Computed values

When BPO4 (I-4) is measured, the volume is 10.38 Å³/atom (diffraction). AM05 gives cristobalite-like BPO4 a volume of 10.9 Å³ per atom.